Simulation summary

1. alpha-aluminium oxide hydroxide: rev-vdW-DF2 bulk modulus B0 153 GPa [observed: bulk modulus = 145.3 GPa (ultrasonics by Haussühl)]
2. A15 trichromium silicide: optB88-vdW formation enthalpy -0.27 eV atom⁻¹ [observed: formation enthalpy = -30 kcal/mol (298 K)]